Computed values

Q: What does DFT (PBEsol) give for AgLa (Pm-3m, no. 221)?
A: The cell volume per atom is 26.4 Å³/atom.
When it is measured, the volume is 26.58 Å³/atom (diffraction).

Q: What does DFT (PBEsol) give for ordered In0.75Ga0.25N (P-4m2, no. 115)?
A: The volumetric mass density is 6.782 g/cm³, the ⟨dNN⟩ is 2.088 Å, the lattice parameter along the a axis is 3.429 Å, the unit-cell edge length c is 9.791 Å and the ⟨dNN⟩ (N site, 4-fold coordination) is 2.109 Å.

Task: estimate the DFT (PBE) result for Cu2Pt (Fd-3m, no. 227) (on the lattice of MgCu2).
Answer: density of states N(E) averaged over approximately EF ± 0.2 eV 0.384 states/eV per atom

Q: What does DFT (r2SCAN) give for fluorite-type lutetium dihydride?
A: The c44 is 86.05 GPa, the ħω_p (directional average) is 5.276 eV, the ⟨ρλ⟩ (orientational average) is 13.89 10⁻¹⁶ Ω m², the Voigt-Reuss-Hill Poisson ratio ν_VRH is 0.210, the polycrystalline longitudinal sound velocity is 4.487 km s⁻¹ and the polycrystalline shear wave velocity is 2.718 km s⁻¹.

Task: estimate the PET-OMAD-S (machine-learned potential) result for ordered Hf0.75Zr0.25N (P-6m2, no. 187).
Answer: bulk modulus 241 GPa

Task: estimate the DFT (PBEsol) result for BAlN2 (R3m, no. 160).
Answer: volumetric mass density 3.333 g/cm³, ⟨dNN⟩ 1.642 Å, lattice parameter along the a axis 2.847 Å, unit-cell edge length c 14.01 Å and ⟨dNN⟩ (B site, 4-fold coordination) 1.674 Å

Q: What does LAK give for rhombohedral potassium niobate (R3m, no. 160) (-0.75% biaxial strain in the (0001) plane) (remark: doubtful)?
A: The directionally averaged hole effective mass (harmonic mean) is 1.672 m_e.

Q: What does DFT (PBEsol) give for Pd2Ta (Immm, no. 71)?
A: The lattice parameter along the a axis is 2.846 Å, the unit cell dimension b is 3.842 Å, the unit-cell edge length c is 8.376 Å, the volumetric mass density is 14.28 g/cm³ and the ⟨dNN⟩ is 2.763 Å.
As measured, it has a = 2.896, b = 3.79, c = 8.397 Å (diffraction, on the paper's own axes).